Computed values

Crystal	Symmetry	System	Method	Mean atomic volume [A^3/atom]	observed
quartz (silicon(IV) oxide)	P3221, No. 154	under 5 GPa pressure	Tersoff (force field)	12.9	SiO2 (P3221) at ambient pressure: volume = 12.58 Å³/atom (298 K, diffraction)
AlPO4	I-4	-	AM05	14.7	AlPO4 (P3121): volume = 12.89 Å³/atom (diffraction)
In2SSe	Pmn21, No. 31	under 6 GPa pressure	RPBE+D3	22.7	-
KLiTe2	P63/mmc, No. 194	-	MACE-MPA-0 (machine-learned potential)	36.3	-
Mg2PdZn	P4/mmm, No. 123	-0.5% [001] uniaxial strain	revPBE	17.4	-
tetragonal barium metatitanate	P4mm, No. 99	under biaxial strain of +2% in the (001) plane	PET-OMat-S (machine-learned potential)	13.6	unstrained BaTiO3 (P4mm): volume = 12.85 Å³/atom (diffraction)
C2TaTi	C2/m, No. 12	+1.5% [001] uniaxial strain	PET-OMAD-S (machine-learned potential)	10.5	-
Al10NbW	P312, No. 149	-3% [0001] uniaxial strain	GGA-PBEsol	15.4	-
CNZr4	P2/c, No. 13	-	SevenNet-0 (machine-learned potential)	17.2	-
Ti3Sn	Cmcm	+1% uniaxial strain along [010]	r²SCAN	17.9	-
Hf2TiSe6	P-3m1	-	vdW-DF-cx	23.7	-
InAl2Sb3	P3m1	-	r²SCAN	31.3	-
Pb2ZrTiO6 (lead zirconate titanate 50/50)	R3m, No. 160	under biaxial strain of -0.5% in the (0001) plane	r²SCAN	13.4	-
tetragonal silver gallium disulfide	-	under biaxial strain of +2% in the (001) plane	GGA-PBE	22.3	unstrained AgGaS2 (I-42d): volume = 21.30 Å³/atom (diffraction)
SiV	Cmmm, No. 65	-	PET-OMat-S (machine-learned potential)	13.0	-
Ba2O6PbZr	P4/mmm, No. 123	P4/mmm-ordered, unlike-pair fraction 33%	GGA-PBE	15.8	-